Simulation summary

Calculations on trigonal CaAl₂C₂ (P-3m1) with LAK yield a V/N of 13.0 Å³ per atom. Calculations on tetragonal TiWGeSi₃ (P4mm) with PET-OMAD-S (machine-learned potential) (remark: without LO-TO splitting) yield a top zone-centre optical mode of 344 cm⁻¹. Calculations on tetragonal ZrSnO₄ (I-4m2) ((001) plane strained biaxially by +2.4%) with r2SCAN meta-GGA yield a lattice parameter a of 4.069 angstrom, a unit cell dimension c of 10.45 angstrom, a density of 5.261 g/cm^3, an average nearest-neighbour interatomic distance of 2.086 angstrom, a shortest Zr–neighbor distance in the first coordination shell of 2.103 angstrom and a maximum first-shell Zr–neighbour separation r_max of 2.147 angstrom. Calculations on tetragonal AuInAg₂ (P4/mmm) with HSE06 hybrid DFT yield an E_form of -0.03 eV atom⁻¹. Calculations on Ti3TaN (Pm-3m) with SevenNet-0 (machine-learned potential) (remark: without LO-TO splitting) yield a top zone-centre optical mode of 229 cm⁻¹. Calculations on tetragonal Rb₂SeCl₄Br₂ (I4/mmm) with r²SCAN+D4 yield an electron effective mass of 0.51 mₑ. With rVV10, we obtain for Sn4ZrS9Te (P3m1) a V/N of 24.4 Å³ per atom. With r²SCAN+SOC, we obtain for orthorhombic ordered Cd₀.₅Hg₀.₂₅Mg₀.₂₅S (Pmm2) a V/N of 24.7 Å³ per atom. Calculations on BaTiAs2O8 (P-3) with HSE06 hybrid DFT yield a density of 4.360 g/cm^3, an average nearest-neighbour interatomic distance of 1.806 angstrom, a lattice parameter a of 5.136 angstrom, a unit cell dimension c of 7.719 angstrom and an average Ti-site bond length (6 nearest neighbors) of 1.933 angstrom. With DFT (PBEsol), we obtain for Au2PdIn (I4/mmm) a single-crystal elastic constant C13 of 130.4 GPa, a single-crystal elastic constant C33 of 166.2 GPa, a single-crystal elastic constant C44 of 25.67 GPa, a ħω_p (directional average) of 7.460 eV, a basal-plane Drude plasma energy ħω_p of 7.522 eV and a c-axis Drude plasma frequency of 7.334 eV. Calculations on AuCu4 (I4/mmm) with r2SCAN meta-GGA yield an E_form of 0.01 eV atom⁻¹. Calculations on BaAl2C2 (P-3m1) with HSE06 hybrid DFT (remark: doubtful) yield a calculated lowest direct band-gap energy E_dir of 0.828 eV. With DFT (PBEsol), we obtain for Mg2GeO4 (Fd-3m) (-3% uniaxial strain along [001]) (remark: without LO-TO splitting) a top zone-centre optical mode of 757 cm⁻¹. Experiment gives unstrained Mg2GeO4 (Fd-3m) a highest zone-centre phonon of 777 cm⁻¹ (powder, Raman). Calculations on BaCaAuGa (R3m) with DFT (PBEsol) yield an E_form of -0.53 eV atom⁻¹. Calculations on monoclinic KLiMgTe₂ (Cm) with r2SCAN meta-GGA yield a relative permittivity εr (electronic contribution, averaged over directions) of 4.394 and a n∞ (orientational average) of 2.096. Calculations on monoclinic ordered PbSnSe₀.₅S₀.₅Te (Pm) with vdW-DF-cx yield an E_form of -0.45 eV atom⁻¹. Calculations on tetragonal Ge (P4₃2₁2) with DFT (PBEsol) yield a V/N of 20.4 Å³ per atom. In experiments on it, the volume is 20.45 Å³/atom (diffraction). With rSCAN, we obtain for orthorhombic KTlGeCl₅Br (Imm2) a hole effective mass (harmonic mean over directions) of 1.233 mₑ. With optPBE-vdW, we obtain for LiAgGeO3 (P212121) an electron effective mass of 0.46 mₑ. Calculations on tetragonal Sr₂AgGa (P4/mmm) with DFT (PBEsol) yield a single-crystal elastic constant C44 of 24.02 GPa, a ħω_p (directional average) of 4.357 eV, a basal-plane Drude plasma energy ħω_p of 4.403 eV, a c-axis Drude plasma frequency of 4.264 eV, a direction-averaged ρλ of 15.11 10⁻¹⁶ Ω m² and a resistivity–mean free path product in the basal plane of 15.65 10⁻¹⁶ Ω m². With BLYP, we obtain for Mo8Pd (I4/mmm) (on the lattice of Nb8Pd) a DOS within ~0.2 eV of EF of 1.084 states/eV per atom. With HSE06 hybrid DFT, we obtain for triclinic Hg₆S₂TeSe₃ (P1) (remark: doubtful: it includes the strain energy of another functional's geometry) an energy of mixing ΔE_mix (reference states: Hg₃SSe₂ and Hg₃STe₂, both in space group Cmc21) of 3.447 meV per atom. Calculations on brownmillerite Sr₂In₂O₅ (-1.6% [100] uniaxial strain) with DSH yield a calculated lowest direct band-gap energy E_dir of 3.654 eV. With r²SCAN+rVV10, we obtain for Sc7GaN8 (Cmmm) an E_form of -1.99 eV atom⁻¹.